[r2SCAN] NiLiSb [F-43m]: enthalpy of formation = -0.36 eV per atom
[r2SCAN] NiHfS2 [P3m1], temperature: 600, doping: 21: two-signed Seebeck coefficient S (T = 600 K) = 0 μV/K
[PBEsol] cubic perovskite NbBaO3 [Pm-3m]: mean atomic volume = 13.5 Å³ per atom; vs lab value: volume = 13.18 Å³/atom (diffraction)
[r2SCAN+D4] Se2Cl2 [P2/c]: mean atomic volume = 29.8 Å³ per atom; vs lab value: Se2Cl2 (P21/c): volume = 29.72 Å³/atom (diffraction)
[r2SCAN+rVV10] ZrSb3 [Im-3m]: mean atomic volume = 27.8 Å³ per atom
[r2SCAN] BaSi2As2 [P42mc]: total magnetic moment per atom = 0.00 μB/atom
[r2SCAN] Ba3Ti2GeO9 [C2]: crystallographic density Dx = 6.40 g/cm^3, E_coh per atom = 6.05 eV per atom
[r2SCAN+rVV10] MgCl2 [I-42d]: crystallographic density Dx = 1.98 g/cm^3, E_coh per atom = 3.58 eV per atom; vs lab value: MgCl2 (R-3m): density = 2.3 g/cm³ (298 K), cohesive energy = 246.88 kcal/mol (single crystal, atomization enthalpy at 298.15 K)
[r2SCAN] Rb2SbCl2F3 [Cmc21]: enthalpy of formation = -2.38 eV per atom
[r2SCAN] Sc3O6B [P63/m]: enthalpy of formation = -3.51 eV per atom
[HSE06] AuS2 [C2/c]: calculated band gap = 1.62 eV
[r2SCAN] NaOCN [R3m]: highest Γ-point phonon frequency without LO–TO splitting = 2270 cm⁻¹, position of the strongest Raman peak between 120 and 400 cm⁻¹ = 123 cm⁻¹, Raman scattering efficiency of the strongest peak in the 120–400 cm⁻¹ range = 165.7 10⁻⁹ per cm and steradian, total Raman dS/dΩ (non-LO modes, 120–400 cm⁻¹) = 172.5 10⁻⁹ per cm and steradian, area of the most intense Raman band in the 120–400 cm⁻¹ range as a percentage of the full-spectrum area = 72 %
[PBEsol] BaPdSi [P213]: ω_log = 14.7 meV, λep⟨(ħω)²⟩ = 81 meV²
[r2SCAN] K3Ag2Cl5 [Imm2]: ε∞ (r2SCAN) = 2.89
[r2SCAN+rVV10 with independent particles and r2SCAN+rVV10's gap] CdRbAs [P63/mmc]: independent-particle electronic dielectric constant = 13.16, variation of the optical absorption onset with polarisation = 1.58 eV
[r2SCAN] BeThB2O6 [Pca21] (remark: without LO-TO splitting): highest phonon wavenumber at q = 0 (without LO–TO splitting) = 1179 cm⁻¹
[r2SCAN] Tc3N [P-6m2]: crystallographic density Dx = 10.72 g/cm^3, energy relative to the most stable decomposition products = -45 meV/atom, E_coh per atom = 6.09 eV per atom, DOS at the Fermi level = 0.50 per eV per atom
[HSE06] MgZnO4H4 [P-3m1]: calculated band gap = 5.00 eV
[r2SCAN] GaBaSbO [Pmn21]: mh* along the heaviest direction = 10.76 mₑ, energy separation between the highest and second-highest valence bands at the VBM k-point = 0.20 eV, smallest vertical gap to the next band up among states near the conduction band edge = 0.17 eV, smallest separation ΔE_min to the next band for near-edge hole states = 0.05 eV, absolute CBM offset between spin channels = 0.00 eV, energy separation between the VBM and the opposite-spin valence band edge = 0.00 eV
[r2SCAN] NiYB2 [Pnma]: crystallographic density Dx = 6.01 g/cm^3, energy relative to the most stable decomposition products = 121 meV/atom, E_coh per atom = 5.78 eV per atom, DOS at the Fermi level = 0.51 per eV per atom
[r2SCAN, of the electrons alone, at long wavelengths] LaZrTaO6 [P321]: RI = 2.100, birefringence δ = 0.013
[r2SCAN+rVV10] ScLiO2 [I41/amd], gap: HSE06, wavelength: 589, thickness: 500: calculated Kane parameter Ep for the transition across the lowest direct bandgap = 0.00 eV
[r2SCAN+rVV10] YTeSe [Immm]: calculated band gap = 0.00 eV
[HSE06] ScBaTlBr6 [Pc]: calculated Eg^dir = 4.11 eV